DFT results

formula & space group & theory & remark & heat of formation [eV/atom] & expt. \\
\hline
α-WO$_{3}$ & P4/ncc & PBEsol & - & -2.22 & WO3 (P21/c): formation enthalpy = -842.9 kJ/mol \\
karrooite (MgTi2O5) & Cmcm & PBEsol & doubtful: it includes the strain energy of another functional's geometry & -3.04 & formation enthalpy = -2508 kJ/mol (powder, 298 K, quoted from thermochemical tables) \\
tetragonal AlGa$_{3}$P$_{4}$ & I-42m & PBE & - & -0.47 & - \\
orthorhombic TiNbGe$_{2}$ & Cmmm & r2SCAN & doubtful: it includes the strain energy of another functional's geometry & -0.37 & - \\